DFT results

With LAK, we obtain for Pd (P = 5 GPa) a computed Eg of 0.0 eV. Experiment gives Pd (Fm-3m) at ambient pressure a band gap of 0 eV (a metal, no gap).
With DFT (PBEsol), we obtain for LaAlO3 (#74) a computed Eg of 3.7 eV. In the lab, LaAlO3 (amorphous) shows a band gap of 5.6 eV.
With HSEsol, we obtain for BaTiO3 (Amm2) a computed Eg of 3.7 eV. In experiments on BaTiO3 (P4mm), the band gap is 3.2 eV (undoped).
With DFT-LDA, we obtain for Pb2SnTiS6 (Amm2) a computed Eg of 0.9 eV.
With GW (G0W0@PBEsol), we obtain for ordered Hf0.5Zr0.5GeO4 (#82) a computed Eg of 6.1 eV.
Calculations on α-LiAlO2 ((0001) in-plane biaxial strain of +2%, no out-of-plane cell relaxation) with HSE06@PBE yield a computed Eg of 7.4 eV.
Calculations on AgInOS (P3m1) (at 2 GPa) with r2SCAN meta-GGA yield a computed Eg of 0.0 eV.
Calculations on WMoAgAl5 (#123) (biaxially strained by +3.6% in the (100) plane) with optB88-vdW yield a computed Eg of 0.0 eV.
With HSE06@PBE, we obtain for α-NaS (P-62m) (-1% uniaxial strain along [1-100]) a computed Eg of 1.8 eV.
With HSE06@PBE, we obtain for CaZnO2 (C2/m) a computed Eg of 4.1 eV.
Calculations on RuCS (Pmn21) (-3.6% biaxial strain in the (100) plane, other dimensions held) with DFT (PBEsol) yield a computed Eg of 0.0 eV.
With DFT (PBE), we obtain for Pb2SnO3 (#11) a computed Eg of 0.5 eV.
With HSEsol, we obtain for In5BN6 (P3m1) a computed Eg of 0.8 eV.
Calculations on hexagonal WO3 (P6/mmm) with HSE06 hybrid DFT yield a computed Eg of 1.7 eV. Experiment gives WO3 (P6/mmm) a band gap of 2.81 eV (nanostructure, UV-vis diffuse reflectance).
Calculations on YbMg2Bi2 (P-3m1) (+1.2% biaxial strain in the (0001) plane) with PW91 yield a computed Eg of 0.0 eV. Experiment gives unstrained YbMg2Bi2 (P-3m1) a band gap of 0.3 eV (powder, thermal gap from Arrhenius fit of intrinsic resistivity).
Calculations on chalcopyrite MgSiN2 with DFT (PBEsol) yield a computed Eg of 3.3 eV. In experiments on MgSiN2 (wurtzite-type superstructure, orthorhombic, Pna21), the band gap is 5.6 eV (powder, X-ray absorption and emission spectroscopy).
Calculations on a sheet of Bi2Te3 (-1% in-plane biaxial strain) with PBE0@PBE yield a computed Eg of 2.2 eV.
Calculations on zinc-blende SiC (biaxially strained by +1% in the (001) plane) with HSE06@PBE yield a computed Eg of 2.1 eV. In the lab, unstrained SiC (3C, F-43m) shows a band gap of 2.3 eV (indirect).
Calculations on GaAlPSb (R3m) with HSE06 hybrid DFT yield a computed Eg of 1.0 eV.
With MS2, we obtain for In3P2Sb (#156) a computed Eg of 0.0 eV.
Calculations on Ti5Cr2N7 (#12) (ordered C2/m structure with 33% unlike-atom pairs) with DFT (PBEsol) yield a computed Eg of 0.0 eV.
Calculations on SnSi2O6 (#21) (P = 12 GPa) with HSE06 hybrid DFT yield a computed Eg of 3.9 eV.
Calculations on ZrNbN2 (#123) (-3% strain along the [110] axis, no transverse cell relaxation) with DFT (PBE) yield a computed Eg of 0.0 eV.
With r2SCAN meta-GGA, we obtain for Cd3SSeTe (#156) a computed Eg of 0.5 eV.